Simulation summary

Crystal, Space group, Case, experiment, Functional, Remark, Result
Sc3ZnN2, P63/mmc, "point defect Cd_{Zn}, substituted fraction x = 1/8", -, r2SCAN+SOC, doubtful: it includes the strain energy of another functional's geometry, substitution energy E_sub -0.1 eV
Co2Pt6Ni, Fmmm, "neutral Pt vacancy (next to 3 Co, 1 Ni and 8 Pt), 27-atom cell", -, r2SCAN meta-GGA, -, density of states within about 0.4 eV of the Fermi energy 0.801 states/eV per atom; spin polarization P close to the Fermi level -43.36 %; total magnetization of the cell 21.64 μ_B; maximum atom-resolved spin moment 2.347 μ_B
anti-CdI2-type Ta2C, -, "point defect Na_{Ta}, substituted fraction x = 1/18", -, AM05, -, density of states within about 0.4 eV of the Fermi energy 0.394 states/eV per atom
Co2AlSi, Fm-3m, "point defect As_{Si}, substituted fraction x = 1/8", -, r2SCAN meta-GGA, -, "a-axis lattice constant 5.589 Å; ⟨dNN⟩ (dopant site, 8-fold coordination) 2.429 Å; relative variation of the volume per atom 1.050 %"
AgAuTe, C2/m, "point defect S_{Te}, 25% S doping", -, HSE06 hybrid DFT, doubtful: it relaxed to a cell whose proportions differ from the given one's by over 8%, density of states within about 0.4 eV of the Fermi energy 0.043 states/eV per atom
cubic perovskite BaZrO3, -, "point defect Hf_{Ba}, substituted fraction x = 1/8", "BaZrO3 (Pm-3m): optical gap = 4.76 eV (assuming an indirect gap, at an unstated temperature, from a Tauc plot of transmission, on a single crystal)", DD-RSH-CAM, "doubtful: the moment doesn't fit the electron count, so bands are partly filled on this k-mesh", calculated largest spacing between adjacent energy levels near the Fermi level 4.519 eV; calculated energy separation between the highest filled and lowest empty states 0.000 eV; total magnetization of the cell 1 μ_B; maximum atom-resolved spin moment 0.304 μ_B
Sc2Ag2C, R-3m, "(10-11) surface, 11.2 Å film", -, GGA-PBEsol, "doubtful: the cells may differ in a second way, such as a distortion that only some of them made, so their differences needn't come from the stated change", electron work function 2.9 eV
SrRuOsO6, P312, -, -, r2SCAN meta-GGA, -, net magnetization 0.0 Bohr magnetons per atom
CoNi4, I4/m, "(001) slab, 5.2 Å thick film", -, DFT-LDA, -, net magnetization 0.9 Bohr magnetons per atom
CaCuW2O8, P-1, "point defect H_{i}^{0}, 36-atom cell, μi = μi(pure element)", -, r2SCAN meta-GGA, doubtful, E_form -0.5 eV
beta-B3Si, -, "point defect Be_{B} (site 1 of 4), substituted fraction x = 1/48", -, mBEEF, -, total magnetization of the cell 0.998 μ_B; maximum atom-resolved spin moment 0.099 μ_B
ordered In0.4Ga0.6Sb, I-4m2, "(100) slab, 8.9 Å thick film", -, r2SCAN+rVV10, -, VBM depth below vacuum 4.7 eV